compound	symmetry	functional	result	observed
PdNb2S6	C2/m, monoclinic	r2SCAN+rVV10	mass density 4.60 g cm⁻³; formation energy with respect to competing phases -11 meV atom⁻¹; cohesive energy Ec 5.02 eV atom⁻¹; density of states at the Fermi level 0.14 per eV per atom	-
KSnF3	R3c, rhombohedral	rev-vdW-DF2	average volume per atom 19 Å³ per atom	KSnF3 (P-1): volume = 19.00 Å³/atom (293 K, diffraction)
ZnAl2Se4	Fd-3m, cubic	HSE06	theoretical smallest direct gap 2.58 eV	ZnAl2Se4 (I-4): band gap = 3.52 eV (at 13 K, by optical spectroscopy, on a single crystal)
VFeCo	I4mm, tetragonal	r2SCAN	mass density 7.64 g cm⁻³; formation energy with respect to competing phases 83 meV atom⁻¹; cohesive energy Ec 4.79 eV atom⁻¹; density of states at the Fermi level 0.77 per eV per atom	-
hexagonal InGaO3	P63/mmc	r2SCAN	electron density-of-states effective mass 0.23 m0; minimum directional electron effective mass 0.22 m0; effective electron mass mn* in the direction of largest mass 0.23 m0; energy separation to the next conduction band at the CBM 2.38 eV; density of states effective mass of holes mdh 7.77 m0; smallest principal effective mass of holes 1.51 m0	-
ordered SnTe0.25Se0.75	Pm, monoclinic	HSE06 with spin-orbit coupling	theoretical electronic band gap 0.7 eV	-
Sc2NiB2	Cmmm	r2SCAN	mass density 4.59 g cm⁻³; formation energy with respect to competing phases 109 meV atom⁻¹; cohesive energy Ec 5.64 eV atom⁻¹; density of states at the Fermi level 0.47 per eV per atom	-
LaBiO3	Pnma, orthorhombic	r2SCAN+rVV10	average volume per atom 16 Å³ per atom	-
SnNbS2	P-6m2	r2SCAN, from the optical spectrum	intraband plasma energy ħω_p 4.45 eV	-
NdP	Fm-3m	PBEsol, fully quasi-harmonic	mean linear thermal expansion coefficient at room temperature (full QHA, PBEsol) 9.3 10⁻⁶/K	-
NaHg	Cmcm, orthorhombic	r2SCAN	plasma frequency anisotropy ωp,mid/ωp,max along the principal axes 0.98	-
Al4Sb2O9	Pbam, orthorhombic	HSE06	theoretical electronic band gap 4.1 eV	-